Computed values

## FrCuCl3 (space group C2221)
r2SCAN+rVV10 results
formation energy: -1.43 eV per atom

## orthorhombic Fe$_{2}$O$_{3}$ (space group Ibca)
r2SCAN+U results
volume: 10.4 Å³ per atom
measured: Fe2O3 (R-3c): volume 10.09 Å³/atom (diffraction)

## tetragonal NiAgCs$_{2}$F$_{6}$ (space group P4/mmm)
r2SCAN+U results
largest atomic moment: 1.71 μB
magnetisation: 0.00 T
lead of parallel spins over the best other order: -27 meV per magnetic atom

## orthorhombic RhLiRb$_{2}$Br$_{6}$ (space group Pnnm)
DFT-HSE06 results
calculated least direct gap: 2.95 eV

## Cs2Ag2VS4 (space group Ibam)
r2SCAN+rVV10 results
density: 4.69 g/cm³
energy above competing phases: 54 meV/atom
cohesive energy: 3.77 eV/atom
states at Fermi level: 0.10 per eV per atom

## hexagonal Cu$_{2}$SrNa$_{2}$As$_{2}$ (space group P6$_{3}$/mmc)
DFT-r2SCAN results
volume: 20.8 Å³ per atom

## Zr4FeNi (space group I422)
DFT-r2SCAN results
formation energy: -0.13 eV per atom

## PbFCl-type CaBrF
r2SCAN+rVV10 results
calculated band gap of a free layer: 5.96 eV

## monoclinic GdO$_{3}$H$_{3}$ (space group P2$_{1}$)
r2SCAN+rVV10 results
net magnetic moment: 0.00 μB per atom
measured: GdO3H3 (P63/m): saturation moment per atom 0.9986 μB (powder, in a saturating field, 2 K, SQUID magnetisation)

## AgNiF6 (space group P-1)
DFT-PBE results
net magnetic moment: 0.12 μB per atom

## monoclinic TmNaF$_{4}$ (space group P2$_{1}$/m)
DFT-r2SCAN results
remark: 4f levels left out
calculated least direct gap: 8.34 eV

## LuPaO4 (space group I41/amd)
DFT-r2SCAN results
calculated band gap: 2.90 eV

## tetragonal Ga$_{2}$IrCoY (space group P4/nmm)
DFT-PBE results
bulk modulus: 129 GPa

## HfBeC (space group P63/mmc)
rev-vdW-DF2 results
density: 11.07 g/cm³
energy above competing phases: 101 meV/atom
states at Fermi level: 0.11 per eV per atom

## triclinic RbOH·3H$_{2}$O (space group P1)
r2SCAN+rVV10 results
density: 2.40 g/cm³
energy above competing phases: 13 meV/atom
cohesive energy: 3.58 eV/atom

## Al2SiO2N2 (space group Pm)
DFT-r2SCAN results
volume: 10.9 Å³ per atom